* Zn3S2Te [Imm2]: r²SCAN effective mass of electrons 0.16 m_e
* MgRhPdZn [F4̄3m, no. 216]: HSE (remark: without LO-TO splitting) highest-frequency Γ mode without LO–TO splitting 297 1/cm
* Al₃BN₃Sb [P3m1, no. 156]: HSE theoretical E_gap 0.00 eV
* Ti₂Co [I4/mcm, no. 140], using the Zr₂Co cell parameters: PBEsol+DMFT theoretical E_gap 0.00 eV; vs measured: unstrained Ti2Co (Fd-3m): band gap = 0 eV (a metal, no gap)
* Pb₄STe₃ [C2/m, no. 12], -1.5% [010] uniaxial strain: MACE-MPA-0 (machine-learned potential) average volume per atom 33.1 Å³ per atom
* chalcopyrite MgSiN₂: r2SCAN0 theoretical minimum vertical band gap 6.053 eV; vs measured: MgSiN2 (Pna21): smallest direct gap = 6.35 eV (film, optical transmittance)
* Pb₂CdSTe₂ [P3̄m1, no. 164]: EV93 directional harmonic mean hole mass ⟨1/mh*⟩⁻¹ 0.709 m_e
* HgZnS₂ [I4̄2d, no. 122], under an applied pressure of 4.5 GPa: r²SCAN frequency of the lowest Γ-point optical mode (negative values denote imaginary frequencies) 29.61 1/cm
* Ba2AlAu [Amm2]: r²SCAN mass density 5.822 g/cc, ⟨dNN⟩ 2.983 Å, lattice constant a 4.655 Å, cell length b 5.355 Å, lattice parameter c 11.41 Å, average distance from the Al site to its 2 nearest neighbors 2.537 Å
* Sc₃Ni₂Hg [P4/mmm, no. 123]: BLYP heat of formation -0.56 eV atom⁻¹
* Cs₃AuCl₂ [I4/mmm, no. 139]: PET-MAD-S 1.6+D3(BJ) (machine-learned potential) elastic stiffness coefficient c44 3.60 GPa, isotropic Poisson ratio (VRH) 0.290, polycrystalline longitudinal elastic wave velocity vl 2.351 km/s, transverse acoustic velocity vT in polycrystalline form 1.277 km/s, Debye temperature derived from elastic moduli 121.4 K
* MgGeP₂ [P4̄m2, no. 115], -1.5% uniaxial deformation along [100], cell otherwise fixed: r²SCAN theoretical E_gap 0.45 eV; vs measured: unstrained MgGeP2 (sphalerite, F-43m): band gap = 2.0 eV
* Zr₂SiGeO₈ [I4̄, no. 82]: DFT-LDA mixing energy relative to ZrGeO₄ and ZrSiO₄ in the I41/a structure 5.437 meV atom⁻¹
* Hf3Si3N8 [R-3m]: MACE-MPA-0 (machine-learned potential) Voigt–Reuss–Hill shear modulus 86.17 GPa, Young's modulus (Voigt–Reuss–Hill average) 227.0 GPa, elastic stiffness coefficient c11 303.4 GPa, elastic stiffness coefficient c12 141.4 GPa, elastic stiffness coefficient c13 136.2 GPa, elastic stiffness coefficient c33 454.5 GPa
* KLi₂Bi [Pmmn, no. 59]: DFT-LDA average volume per atom 26.6 Å³ per atom
* TaSn₃S₅Se₃ [Pm, no. 6]: optB88-vdW density of electronic states g(E) within roughly 0.4 eV on either side of the Fermi level 0.197 states/eV per atom
* WTi₅C₃N₃ [P4mm, no. 99]: PET-MAD-S 1.6 (machine-learned potential) bulk modulus 273 GPa
* K3NaCl4 [Cmmm]: r²SCAN average volume per atom 28.9 Å³ per atom
* ThTlInF6 [P-6]: r²SCAN theoretical E_gap 2.78 eV
* CdSnN₂ [I4̄2d, no. 122]: r²SCAN lattice constant a 5.079 Å, lattice parameter c 9.674 Å, mass density 6.897 g/cc, ⟨dNN⟩ 2.119 Å
* KCd₂GaSe₄ [I4̄, no. 82]: r2SCAN+rVV10 theoretical minimum vertical band gap 1.027 eV
* CaScP [P4/nmm, no. 129]: HSE density of electronic states g(E) within roughly 0.2 eV on either side of the Fermi level 0.256 states/eV per atom
* CsMg4Bi3 [P4/mmm]: HSE theoretical E_gap 1.17 eV
* Sc₆BiSb₃Te₂ [C2, no. 5]: PET-OMat-S (machine-learned potential) transverse acoustic velocity vT in polycrystalline form 2.319 km/s, Debye temperature derived from elastic moduli 260.0 K
* YHfGe [P4/nmm]: GGA-PBEsol in-plane ρ0 × λ (⊥ c) 13.88 10⁻¹⁶ Ω m², out-of-plane (c-axis) ρλ product 41.16 10⁻¹⁶ Ω m², isotropic Poisson ratio (VRH) 0.280, polycrystalline longitudinal elastic wave velocity vl 4.278 km/s, transverse acoustic velocity vT in polycrystalline form 2.365 km/s, Debye temperature derived from elastic moduli 279.5 K
* ZnSb₂ [I4₁22, no. 98], using the CdSb₂ cell parameters: r²SCAN ⟨dNN⟩ 2.873 Å, average distance from the Zn site to its 4 nearest neighbors 2.917 Å
* Cu₂GaAlSe₄ [I4̄, no. 82], [110]–[001] shear strain: +1.8%: GGA-PBEsol theoretical E_gap 0.49 eV; vs measured: unstrained CuAl0.5Ga0.5Se2 (alloy): band gap = 2.21 eV (single crystal, 10 K, from A exciton series, wavelength-modulated reflectivity)
* Cu₃Sn [P6₃/mmc, no. 194]: HSE theoretical E_gap 0.00 eV; vs measured: Cu3Sn (phase not stated): band gap = 0 eV (a metal, no gap)
* Na₂MoF₅ [P4/mmm, no. 123]: r²SCAN (remark: not the ground state) effective mass of electrons 0.63 m_e
* LiLa₂FeO₆ [R3̄, no. 148]: GGA-PBEsol (remark: not the ground state; without LO-TO splitting) highest-frequency Γ mode without LO–TO splitting 695 1/cm
* Ba₄SrN₂S₂ [C2/m, no. 12]: SevenNet-0+D3(BJ) (machine-learned potential) transverse acoustic velocity vT in polycrystalline form 1.759 km/s, Debye temperature derived from elastic moduli 190.1 K
* AgNCO [P2₁/m, no. 11]: r2SCAN+D3(BJ) lattice constant a 3.296 Å, cell length b 6.151 Å, lattice parameter c 5.608 Å, mass density 4.385 g/cc, ⟨dNN⟩ 1.422 Å, angle between the a and c axes of the conventional cell 93.08 deg; vs measured: a = 5.474, b = 6.378, c = 3.417 Å (neutron powder diffraction, on the paper's own axes), density = 4 g/cm³ (293 K)